Computed values

## Ba(OH)I·4H2O [P-1]
r2SCAN and r2SCAN+rVV10 results
ε∞: 2.69
ε0 − ε∞: 5.03
index of refraction: 1.64
refractive index anisotropy (Δn): 0.021
reflectance in the transparent region below the gap: 0.059
electronic polarisability: 16.4 Å³ per formula unit

## Tl2Zn(H2P2O7)2·2H2O [P-1]
r2SCAN results
ε∞: 2.65
ε0 − ε∞: 5.59
index of refraction: 1.63
refractive index anisotropy (Δn): 0.036
reflectance in the transparent region below the gap: 0.057
electronic polarisability: 31.4 Å³ per formula unit

## huntite-type LaSc3B4O12
r2SCAN results
ε∞: 3.50
index of refraction: 1.87
refractive index anisotropy (Δn): 0.087
reflectance in the transparent region below the gap: 0.092
electronic polarisability: 24.1 Å³ per formula unit
highest infrared-active longitudinal optical mode frequency: 1415 1/cm
measured: LaSc3B4O12 (phase not stated): refractive index 1.828 (single crystal, at 1000 nm, along z)

## AlVF5 [Immm]
r2SCAN+U and HSE06 results
ε∞: 2.07
ε0 − ε∞: 2.81
index of refraction: 1.44
refractive index anisotropy (Δn): 0.003
reflectance in the transparent region below the gap: 0.033
electronic polarisability: 5.26 Å³ per formula unit

## TiAg3F7 [R3m]
HSE06 results
ε∞: 3.05
index of refraction: 1.75
refractive index anisotropy (Δn): 0.034
reflectance in the transparent region below the gap: 0.074
electronic polarisability: 14.1 Å³ per formula unit

## Pb3AlF9·H2O [P-1]
r2SCAN results
ε∞: 2.91
ε0 − ε∞: 23.3
index of refraction: 1.71
refractive index anisotropy (Δn): 0.021
reflectance in the transparent region below the gap: 0.068
electronic polarisability: 19.2 Å³ per formula unit
measured: refractive index 1.678 (aravaipaite, single crystal, at 589 nm, least principal value)

## CrK3F6 [Fm-3m]
HSE06 results
ε∞: 1.99
index of refraction: 1.41
refractive index anisotropy (Δn): 0.000
reflectance in the transparent region below the gap: 0.029
electronic polarisability: 9.84 Å³ per formula unit

## SnSe2 [R-3m]
HSE06 results
ε∞: 7.93
index of refraction: 2.82
refractive index anisotropy (Δn): 0.624
reflectance in the transparent region below the gap: 0.226
electronic polarisability: 13.4 Å³ per formula unit
measured: SnSe2 (CdI2 type, P-3m1): size of the birefringence 0.38 (single crystal, at 1000 nm); SnSe2 (P-3m1): electronic permittivity 10.7 (in the basal plane), refractive index 2.88 (at 589 nm, least principal value)